With PBE0@PBE, we obtain for Sr3Si2P4 (C2/c) a theoretical band-gap energy of 2.23 eV.
Calculations on InAlP2 (P-4m2) with GW (G₀W₀@PBE) yield a theoretical band-gap energy of 2.21 eV. When Al0.5In0.5P (alloy, F-43m) is measured, the smallest direct gap is 2.61 eV (film, 6e+17 carriers per cm³, p-type cladding layer in laser structure, photoreflectance).
With GW (G₀W₀@PBE), we obtain for ScAlO3 (scandium orthoaluminate) (R3c) (at 6 GPa) a theoretical band-gap energy of 7.34 eV.
With PBE, we obtain for Y4Bi2NbSbS14 (C2/m) a theoretical band-gap energy of 0.00 eV.
With HSE06@PBE, we obtain for GeBi2Sb2Se7 (P3m1) (remark: doubtful: the step to a band edge, which was taken from another method's bands, may not hold here) a theoretical band-gap energy of 0.34 eV.
With HSE06@PBE, we obtain for Ge2Bi2Te5 (Cm) (+2% biaxial strain in the (010) plane) (remark: doubtful: the k-points may have missed a band edge, or a crossing of bands) a theoretical band-gap energy of 0.61 eV.
With PBE0, we obtain for PbSiO4 (P21) a theoretical band-gap energy of 3.14 eV.
With PBEsol, we obtain for Ge3Hf3N8 (P-6) a theoretical band-gap energy of 1.57 eV.
Calculations on intermetallic V2Ni (Fm-3m) (at 3 GPa) with PBE yield a theoretical band-gap energy of 0.00 eV.
With GLLB-SC, we obtain for Mg6CdZnO8 (P2/m) (+1.5% biaxial strain in the (010) plane, other dimensions held) a theoretical band-gap energy of 4.82 eV.
Calculations on PbHfO3 (lead hafnium oxide) (P4mm) with HSE06 yield a theoretical band-gap energy of 3.28 eV. Measurements on PbHfO3 (perovskite, Pbam) find a band gap of 3.4 eV (optical measurement).
With HSE06, we obtain for zinc carbide (Zn2C) (Fm-3m) a theoretical band-gap energy of 0.84 eV.
With r2SCAN, we obtain for magnesium cobalt oxide (MgCo2O3) (P3m1) (at 16 GPa) a theoretical band-gap energy of 0.00 eV.
With TPSS, we obtain for Mn3SeO6 (R-3) a theoretical band-gap energy of 0.00 eV.
Calculations on mercury fluoride (Hg2F) (P-3m1) (on the lattice of Ag2F) with LDA (VWN) yield a theoretical band-gap energy of 0.00 eV.
Calculations on double perovskite dicesium sodium yttrium hexachloride with HSE06@PBE yield a theoretical band-gap energy of 6.74 eV.